At the WC level, a neutral Sr vacancy (next to 4 Au and 8 P) in AuPSr (Pmmm) (periodic cell with 24 atoms) shows a DOS near E_F (about ±0.4 eV) of 0.318 states/eV per atom.

According to HSE06, the (010) face of Cd2K2O4Sr (C2/m) (film 7.4 angstroms in thickness) has an ionisation energy of 4.70 eV.

According to r2SCAN, a neutral Al-on-Hf antisite in Hf3RhCoCuAl3 (P-6) (27-atom cell, from the pure elements) has an E_f of 1.05 eV.

According to r2SCAN+rVV10, Ni substituting for Co in ScZrRuCo (F-43m) (1 in 8) (remark: doubtful: the cells may be in different spin or electronic states, so their differences needn't come from the stated change) has a substitution energy E_sub of -1.51 eV.

According to AM05, Cu2HgSSeSiTe2 (Cm) has an E_form of -0.14 eV atom⁻¹.

At the HSE06 level, the (101) face of vanadium dioxide (I4/m) (film 8.1 angstroms in thickness) shows a net magnetic moment μ of 0.33 μB/atom.

According to r2SCAN+D3(BJ), TiSnSSe3 (Pm) has an E_form of -0.86 eV atom⁻¹.

According to PBEsol, Hg at the In position in wurtzite indium phosphide (1/24 substitution) has a calculated widest DOS gap near the Fermi level E_F of 0.568 eV and a calculated electronic gap between occupied and empty levels of 0.000 eV. In experiments on InP (P63mc), the band gap is 1.42 eV (nanostructure, 300 K, photoluminescence).

At the optB88-vdW level, CrMo3Nb2 (R-3m) shows a DOS near E_F (about ±0.4 eV) of 1.140 states/eV per atom.

According to r2SCAN, a neutral Sn vacancy in NiPtScSn (F-43m) (periodic cell with 32 atoms) has an average outward displacement of the defect's nearest neighbors of -0.079 Å and a largest atomic shift in the host crystal of 0.102 Å.

According to HISS, the (100) face of Ba5Sr4 (I4/mmm) (film 21.5 angstroms in thickness) (remark: doubtful: it includes the strain energy of another functional's geometry) has a surface energy γ of 0.31 J/m2.

At the r2SCAN level, the (100) face of AlSiTa4 (I422) (film 6.2 angstroms in thickness) shows a mean nearest-neighbor separation of 2.574 Å, a film thickness (nucleus to nucleus) of 4.368 Å and a smallest interatomic separation of 2.544 Å.

According to PBEsol, a neutral Al self-interstitial in Al4MgO7 (C2/c) (periodic cell with 48 atoms) has a net spin magnetic moment per cell of 1 μB and a maximum atom-resolved spin moment of 0.092 μB.

According to PET-MAD-S 1.6 (machine-learned potential), a neutral Se antisite on the Te site in In2SeTe (R-3m) (28-atom simulation cell, with respect to the elemental phases) has an E_f of -0.29 eV.

At the rVV10 level, an isolated sheet of At2Cd (R-3m) (3 ML) shows a calculated bandgap of 1.25 eV.

At the HSE06 level, the (110) surface of La2Rh2Ga (Cmce) (10.1 Å film) shows a WF of 3.06 eV.

At the rev-vdW-DF2 level, the (101) face of CuIn2Pd3 (P4/mmm) (film 9.2 angstroms in thickness) shows a DOS near E_F (about ±0.2 eV) of 0.433 states/eV per atom.

At the SOGGA level, a neutral Ti vacancy in Ag2CuS4Ti (I-42m) (40-atom simulation cell, with respect to the elemental phases) (remark: doubtful: it includes the strain energy of another functional's geometry) shows an E_f of 6.51 eV.

According to r2SCAN, Sb substituting for Si (6-fold site) in BaSi4O9 (P-6c2) (1 in 8) has a length of lattice vector a of 6.663 Å, a lattice constant c of 9.721 Å, a mean distance between the dopant and its 6 nearest neighbours of 2.101 Å and an atomic volume change ΔΩ/Ω_0 of 8.478 %.

According to r2SCAN, Fe at the Cr position in CrFr2Se2 (Ibam) (1/6 substitution) has a substitution energy E_sub of 0.46 eV.

According to HSEsol, LaO4SrV (Cmcm) has a maximum atom-resolved spin moment of 1.558 μB.

At the HSE06 level, As4GeSnZn2 (I-4) shows an E_form of -0.26 eV atom⁻¹.

According to LDA, the (100) face of CuFePd2 (I4/mmm) (film 9.7 angstroms in thickness) has a WF of 5.14 eV.

According to MS1, tricobalt nitride (P6_322) has a DOS near E_F (about ±0.4 eV) of 0.676 states/eV per atom, a spin polarisation near the Fermi level of -24.41 % and a maximum atom-resolved spin moment of 1.130 μB.